DFT results

formula, system, method, theoretical minimum direct energy gap [eV], experiment
orthorhombic PbO, "uniaxial [001] strain of +1.6%, laterally clamped", CAM-B3LYP, 6.342, "unstrained PbO (P4/nmm): smallest direct gap = 2.84 eV (300 K, optical absorption)"